First-principles data

Ta5Mo4Pt (P4/mmm), (101) surface, 6.3 Å film by HISS (remark: doubtful: it includes the strain energy of another functional's geometry) -> specific surface energy 3.45 J/m2
SSb₂Sc₃ (P3̄m1) by PBEsol -> mean atomic volume 21.8 A^3/atom
LiC₂HO₂ (P1̄), sulfur at the oxygen position (site 2 of 2), 1/16 substitution by PBEsol (remark: doubtful: the cell isn't fully relaxed) -> energy of substitution 3.09 eV
Ta-Ti compound TaTi₅ (P6/mmm) by r²SCAN -> near-Fermi-level density of states (DOS, window half-width ≈ 0.4 eV) 1.100 states/eV per atom, ΔH_mix from the P6/mmm end members Ti and Ta -2.816 meV atom⁻¹
BP₆Pt₃Si₈ (P1), dopants far apart by PBEsol -> pair association energy (negative favors association) 0.731 eV
zinc-blende HgTe, tin at the tellurium position, 1/16 substitution by r²SCAN (remark: doubtful) -> energy of substitution 1.41 eV
TiRh5Ga4 (P4/mmm) by r²SCAN+D3(BJ)-ATM -> mean atomic volume 13.7 A^3/atom
Ti-Al compound TiAl (R3̄m), (0001) surface, film 9.1 angstroms in thickness by PBEsol+DMFT -> maximum long-time d-shell magnetic moment in the paramagnetic phase 0.101 μB, largest instantaneous d-shell magnetic moment 1.658 μB, mass enhancement factor 1.166
CsSSe₂V(100) surface (P1̄), film 10.9 angstroms in thickness by PBEsol -> magnetization M 0.10 μ_B/atom
CaPt₂AlGe (calcium platinum aluminum germanide) (P4/nmm), neutral aluminum monovacancy, 30-atom supercell by HSE12s -> near-Fermi-level density of states (DOS, window half-width ≈ 0.4 eV) 0.432 states/eV per atom
Ni-Cu compound NiCu₂ (P3̄m1), (0001) surface, film 12.2 angstroms in thickness by MS-B86bl -> specific surface energy 1.53 J/m2
Mg-Sc-In compound MgSc₃In₂, slab cut parallel to the (110) plane, ~8 Å thick, outermost In replaced by Tl by PBEsol -> near-Fermi-level density of states (DOS, window half-width ≈ 0.2 eV) 1.354 states/eV per atom
Rh-Sn compound Rh₃Sn₄, slab cut parallel to the (100) plane, ca. 12 Å thick by PBEsol -> unit-cell parameter a 4.080 Å, b 5.365 Å, mean nearest-neighbour (NN) spacing 2.625 Å, vertical distance between the top and bottom atoms 11.12 Å
ordered Ga₀.₅Al₀.₅BP₂ (Cm), neutral phosphorus-on-gallium antisite, 32-atom supercell, referenced to the pure elements by HSE06 (remark: doubtful: it includes the strain energy of another functional's geometry) -> E_f 2.23 eV
Mo-Co compound Mo₃Co (Pm3̄n) by MVS -> near-Fermi-level density of states (DOS, window half-width ≈ 0.4 eV) 0.898 states/eV per atom, DOS spin polarization near E_F -15.67 %, highest spin moment of any atom 1.775 μB
HfTiO4 (I41md) by PBEsol -> ΔH_f -3.29 eV/atom [lab value: HfTiO4 (orthorhombic alpha-PbO2 type, disordered, Pbcn): formation enthalpy = -2034 kJ/mol (powder, 298 K, oxide-melt solution calorimetry with tabulated oxide enthalpies)]
Ca-Ag-Au-Pb compound Ca₄Ag₃AuPb₈ (I4̄2m) by BEEF-vdW (remark: doubtful: it includes the strain energy of another functional's geometry) -> enthalpy of mixing ΔH_mix from the P4/nmm end members CaAgPb₂ and CaAuPb₂ 0.134 meV atom⁻¹
CCr₄P₃ (C2) by PBEsol+DMFT -> maximum long-time d-shell magnetic moment in the paramagnetic phase 0.347 μB, largest instantaneous d-shell magnetic moment 1.959 μB, mass enhancement factor 1.325
Sr-Ti-Pt-Al compound SrTiPt₂Al (I4̄m2) by PBEsol -> near-Fermi-level density of states (DOS, window half-width ≈ 0.4 eV) 0.900 states/eV per atom
ordered Sn₀.₅Si₀.₅BiTe₃ (P31m) by mBJ (remark: doubtful) -> CBM effective mass 0.14 m0
Sr-Zn-In compound Sr₄ZnIn (P4/mmm), neutral strontium monovacancy (13-fold site), 24-atom supercell, referenced to the pure elements by PBEsol -> E_f 1.55 eV
NaBeP (sodium beryllium phosphide) (P6₃/mmc), neutral phosphorus monovacancy, 54-atom supercell, referenced to the pure elements by PET-OMat-S (machine-learned potential) -> E_f 4.22 eV
YMn2Al2C (P4/mmm) by r²SCAN -> unit-cell parameter a 3.889 Å, c-axis length 5.677 Å
CsZnBr₃ (cesium zinc bromide) (C2/m), (001) surface, film 11.6 angstroms in thickness by HSE06 -> mean nearest-neighbour (NN) spacing 2.661 Å, separation of the film's two opposite outermost atomic planes 8.777 Å, shortest interatomic distance 2.362 Å